Calculated properties

B2S3 (boron trisulfide) (Cmc21, orthorhombic) by r2SCAN meta-GGA => lowest zone-center optical phonon frequency (negative if imaginary) 161.5 cm-1, average ε_∞ 6.694, polarization-averaged long-wavelength refractive index 2.587
Cu2BaO2 (I41/amd, tetragonal), [100], [001] shear strain component = +3% by r2SCAN meta-GGA (remark: without LO-TO splitting) => highest optical phonon frequency at Γ 613 cm-1
RhRu2ScB2 (Cmmm, orthorhombic) by PET-OMat-S (machine-learned potential) (remark: without LO-TO splitting) => highest optical phonon frequency at Γ 654 cm-1
Pd3Zn2Sr (P6/mmm, hexagonal) by DFT (PBEsol) => K_0 108 GPa
CMo2 (P-3m1, trigonal) by DFT-LDA (remark: without LO-TO splitting) => highest optical phonon frequency at Γ 637 cm-1
MgCs2I2Cl2 (I4/mmm, tetragonal), under uniaxial strain of -0.75% in the [100] direction by HISS => V/N 37.1 A^3/atom
In3SbS3 (Cm, monoclinic) by r2SCAN+SOC (remark: doubtful: it includes the strain energy of another functional's geometry) => ΔE_f -0.54 eV per atom
HgBe3Te4 (P-43m, cubic), (110)-plane biaxial strain: +3% by r2SCAN meta-GGA => density 5.741 g cm⁻³, nearest-neighbor distance averaged over all atoms 2.538 Å, minimum distance from Hg to its nearest neighbors 2.782 Å, longest Hg–neighbour distance in the first coordination sphere 2.787 Å, perpendicular strain ε_⊥ along the (110) normal -1.778 %
AlTaO4 (aluminum orthotantalate) (F-43m, cubic) by r2SCAN meta-GGA (remark: without LO-TO splitting) => highest optical phonon frequency at Γ 1067 cm-1
NaN3 (I4/mcm) by r2SCAN meta-GGA => V/N 12.4 A^3/atom
SnPd2Nb (Fm-3m, cubic) by HSE06 hybrid DFT => electronic density of states near the Fermi level (within about 0.2 eV) 0.430 states/eV per atom, Fermi velocity averaged over the Fermi surface 5.635 10⁵ m/s
TlAgTe (Pnma, orthorhombic), (001)-plane biaxial strain: -0.8% by r2SCAN meta-GGA => V/N 28.4 A^3/atom; vs experimental value: unstrained TlAgTe (Pnma): volume 27.44 Å³/atom (diffraction)